We ran MGGAC on Th3P4-type Hf<sub>3</sub>N<sub>4</sub> (+2.4% [111] uniaxial strain) and found that its calculated band gap is 1.59 eV. Measurements on unstrained Hf3N4 (I-43d) find a band gap of 2.05 eV (soft X-ray absorption and emission spectroscopy).
When Sn<sub>2</sub>N<sub>2</sub>Se in P6<sub>3</sub>/mmc is calculated with DFT (PBEsol), the lowest optical phonon at the zone centre (negative if imaginary) is -40.61 cm⁻¹.
When Zn<sub>2</sub>Au<sub>3</sub>AgMg<sub>2</sub>Ba<sub>2</sub> in C2 is calculated with r2SCAN meta-GGA, the density is 8.001 g/cm³, the mean distance to the nearest neighbour is 2.822 Å, the lattice constant a is 6.222 Å, the lattice constant b is 12.38 Å, the lattice constant c is 6.220 Å and the β of the conventional cell is 93.35 °.
When Pd<sub>4</sub>Au in R-3m is calculated with EAM (force field), the volume is 15.2 Å³ per atom.